Calculated properties

Compound & Space group & System & Functional & Remark & Result & measured \\
\hline
SiO2 & C2221 & - & DFT (LDA) & - & unit-cell edge length a 4.873 Å; unit cell dimension b 8.806 Å; cell parameter along the c axis 8.129 Å; mass density 2.288 g cm⁻³; mean distance to the closest neighbouring atom 1.614 Å; minimum nearest-neighbour distance 1.608 Å & a = 5.034, b = 8.755, c = 8.212 Å (diffraction, on the paper's own axes), density = 2.26 g/cm³ (α-tridymite) \\
YRu3B2 & No. 191 & neutral V_Y, 36-atom cell, from the pure elements & MACE-MPA-0 (machine-learned potential) & - & E_form 3.4 eV & - \\
cadmium chloride & No. 166 & sheet, 2 layers & PBE0@PBE & - & theoretical electronic band gap 5.8 eV & bulk CdCl2 (R-3m): band gap = 6.4 eV (single crystal, near-normal-incidence reflectance) \\
antifluorite magnesium stannide & No. 225 & Bi_Sn, 1 in 8 & DFT-PBEsol & - & unit-cell edge length a 6.768 Å; mean distance between the dopant and its 8 nearest neighbours 3.030 Å; relative change in mean atomic volume 1.194 % & - \\
tetragonal tungsten trioxide & No. 129 & Ta_W, 12.5% Ta & DFT-PBE & - & unit-cell edge length a 5.407 Å; cell parameter along the c axis 3.953 Å; mean distance between the dopant and its 5 nearest neighbours 1.951 Å; relative change in mean atomic volume 0.746 % & - \\
ordered MoSSe0.5Te0.5 & No. 8 & sheet, 1 layer & HSE06@PBE & doubtful & electron affinity χ 3.1 eV & - \\
As2Te3 & C2/m & sheet, 3 layers & PBE+D3(BJ) & - & theoretical electronic band gap 0.5 eV & bulk As2Te3 (C2/m): band gap = 1.0 eV (298 K) \\
InCu3O2 & No. 166 & Mn_In, 1 in 4 & PW91 & - & total spin moment per cell 4.111 Bohr magnetons; highest spin magnetic moment among all atomic sites 4.025 Bohr magnetons & - \\